Relaxed structures from a DFT study of Ba on Sb's site in Sb2Se3 (Pnma)

They can include metastable forms and reference structures, such as a clean host or a free molecule. Learned potentials proposed many of the starting structures, and made any amorphous part.

A periodic cell (BaSb23Se36, charge -1), relaxed in DD-RSH-CAM:
60
Lattice="0 0 -11.609 0 -11.9659 0 -12.0115 0 0" pbc="T T T"
Sb -4.291 -8.928 -11.205
Sb -4.286 -4.969 -11.183
Se -10.418 -1.264 -11.166
Sb -4.287 -1.009 -11.206
Se -10.419 -8.768 -11.142
Se -10.435 -5.018 -11.012
Se -6.645 -8.974 -10.122
Se -6.619 -4.984 -10.076
Se -6.649 -1.005 -10.135
Sb -11.585 -6.978 -9.719
Sb -11.585 -3.04 -9.732
Ba -0.152 -10.991 -9.63
Se -3.58 -10.959 -9.405
Se -3.491 -6.981 -9.383
Se -3.484 -2.97 -9.385
Se -9.432 -10.976 -7.954
Se -9.513 -7.001 -8.011
Se -9.513 -2.996 -8.027
Sb -5.618 -6.936 -7.801
Sb -5.61 -2.961 -7.798
Sb -5.677 -10.932 -7.695
Se -0.615 -8.943 -7.177
Se -0.647 -4.977 -7.229
Se -0.624 -1.03 -7.171
Se -4.448 -8.939 -6.445
Se -4.463 -4.947 -6.446
Se -4.448 -0.955 -6.436
Sb -10.204 -9.055 -6.253
Sb -10.209 -0.966 -6.268
Sb -10.297 -5.009 -6.227
Sb -1.71 -10.941 -5.299
Sb -1.74 -6.94 -5.338
Sb -1.751 -2.99 -5.326
Se -7.504 -7.038 -5.164
Se -7.501 -3.004 -5.166
Se -7.435 -11.007 -5.12
Se -11.345 -10.974 -4.279
Se -11.403 -6.955 -4.26
Se -11.413 -3.017 -4.254
Sb -6.299 -8.988 -3.79
Sb -6.412 -5.021 -3.798
Sb -6.289 -1.058 -3.797
Se -2.504 -8.934 -3.563
Se -2.508 -1.001 -3.554
Se -2.557 -4.973 -3.541
Se -8.467 -8.977 -2.254
Se -8.547 -4.997 -2.253
Se -8.46 -1.013 -2.255
Sb -0.342 -8.905 -1.968
Sb -0.384 -4.962 -2.05
Sb -0.332 -1.026 -1.992
Se -5.388 -10.966 -1.477
Se -5.385 -6.954 -1.489
Se -5.377 -3.018 -1.493
Se -1.643 -10.96 -0.803
Se -1.556 -6.951 -0.635
Se -1.546 -2.978 -0.634
Sb -7.752 -10.99 -0.43
Sb -7.778 -7.03 -0.435
Sb -7.774 -2.974 -0.436
